- SrPbPI, two-dimensional crystal, two layers, turned 180°, Pb over Sr: LDA interlayer binding energy of the bilayer 0.202 J m⁻²
- NbWMo6 in Pmmm, 1 + 1 superlattice: GGA-PBE volume 16 Å³/atom
- ordered Sr0.5Ca0.5 in Pmmn, 2 + 2 superlattice: GGA-PBEsol mass density 2.311 g/cc, ⟨dNN⟩ 3.924 Å, unit cell dimension a 4.102 Å, lattice constant b 5.472 Å, unit-cell parameter c 8.177 Å, mean bond length at the Ca site for 12-fold coordination 3.996 Å
- Li4Cu2GeSb in P-4m2, 2 + 2 superlattice: GGA-PBE volume 15 Å³/atom
- CoO2, sheet, two layers, parallel, O over O: LDA+U ionization energy 8.5 eV
- Th2Sn3Bi3 in R-3m, 1 + 1 superlattice: r²SCAN density of states within about 0.4 eV of the Fermi energy 0.562 states/eV per atom
- ordered PbS0.5Te0.5 in Pm: GGA-PBEsol (remark: doubtful: it includes the strain energy of another functional's geometry) formation enthalpy -0.4 eV/atom
- SnPbSTe in Pm, 3 + 3 superlattice: r²SCAN (remark: doubtful: it includes the strain energy of another functional's geometry) formation enthalpy -0.4 eV/atom
- ordered Na0.5Li0.5Te0.5Se0.5 in P3m1, 2 + 2 superlattice: PET-OMAD-S (machine-learned potential) formation enthalpy -0.7 eV/atom
- PdNiTe2Se2 in P2/m, 1 + 1 superlattice: GGA-PBEsol formation enthalpy -0.3 eV/atom
- BAlSbAs in Pm, 1 + 1 superlattice: TPSS calculated energy gap 0.0 eV
- Sc2TaNbO8 in Cmmm, 2 + 2 superlattice: MACE-MPA-0 (machine-learned potential) formation enthalpy -3.2 eV/atom
- fcc elemental lithium: PET-OMat-S (machine-learned potential) volume 20 Å³/atom; vs experimental value: volume 21.35 Å³/atom (diffraction)
- ordered Ba0.5Sr0.5MnO3 in P-6m2, 1 + 1 superlattice: r²SCAN net magnetization 0.6 μ_B/atom
- NbMo3 in P4/mmm: r²SCAN density of states within about 0.4 eV of the Fermi energy 0.517 states/eV per atom
- MgGeAsP in I2_12_12_1, 1 + 1 superlattice: MACE-MPA-0 (machine-learned potential) volume 24 Å³/atom
- ordered Hf0.5Zr0.5H2 in R-3m: r²SCAN density of states within about 0.4 eV of the Fermi energy 0.264 states/eV per atom
- MnFeCo in I4mm: LDA density of states within about 0.4 eV of the Fermi energy 1.399 states/eV per atom, spin polarization near the Fermi level 14.85 %, largest local magnetic moment (spin contribution) 2.069 μ_B
- BiSbSe2Te, two-dimensional crystal, two layers, parallel, Se over Te: MACE-MPA-0+D3(BJ) (machine-learned potential) interlayer binding energy of the bilayer 0.385 J m⁻²
- ordered Na0.5Li0.5Ta0.5Nb0.5O3 in R3, 1 + 1 superlattice: GGA-PBEsol volume 11 Å³/atom
- AgAuPdSn in Pmn2_1: GGA-PBE (remark: doubtful: it includes the strain energy of another functional's geometry) formation enthalpy -0.2 eV/atom
- Ta6BSi2 in P-62m: GGA-PBE mass density 13.65 g/cc, ⟨dNN⟩ 2.556 Å, unit cell dimension a 6.938 Å, unit-cell parameter c 3.362 Å, mean bond length at the Ta site for 2-fold coordination 2.551 Å
- PdPtGeSi in Pm, 1 + 1 superlattice: GGA-PBEsol volume 15 Å³/atom
- ordered PbSnSTe0.5Se0.5 in Pm, 1 + 1 superlattice: GGA-PBEsol formation enthalpy -0.4 eV/atom